ZnCdN12 [P1] by GGA-PBEsol => volume per atom 15.2 Å³/atom
CdI2-type titanium(IV) telluride by SCAN+rVV10 => volume per atom 27.2 Å³/atom; vs expt.: volume 26.76 Å³/atom (diffraction)
In2GaP3 [R3] by LC-ωPBE => volume per atom 22.7 Å³/atom
Ag2CdSnBr6 [R3] by r²SCAN => volume per atom 29.5 Å³/atom